r2SCAN meta-GGA run on ScWC2 in P6_3/mmc, hexagonal finished: mass per unit volume = 9.48 g/cc, crystal binding energy relative to isolated atoms = 7.26 eV/atom, electronic DOS g(EF) = 0.74 per eV per atom
Boltzmann equation in PET-MAD, on a structure that the potential relaxed and DFT didn't run on copper indium ditelluride in P-4m2, tetragonal, temperature: 300 finished: relative coherence contribution to the lattice thermal conductivity at room temperature (BTE, machine-learned potential) = 0.45 %, fraction of the scattering of heat-carrying phonons arising from four-phonon (4ph) processes at room temperature in a Boltzmann transport calculation with a machine learning interatomic potential (MLIP) = 20.7 %, Λ at κ_cum/κL = 0.5 (MLP-based phonon BTE, 300 K) = 122.5 nm, MLIP lattice thermal conductivity in the a direction at room temperature from the phonon BTE = 10.32 W m⁻¹ K⁻¹, b-axis lattice thermal conductivity at room temperature (machine-learned interatomic potential, phonon BTE) = 10.32 W m⁻¹ K⁻¹, c-axis phonon thermal conductivity κph at room temperature (Boltzmann transport equation, MLFF) = 8.49 W m⁻¹ K⁻¹ [measured: CuInTe2 (I-42d): thermal conductivity 5.5 W/(m K) (polycrystal, 300 K), thermal conductivity 5.4 W/(m K) (300 K)]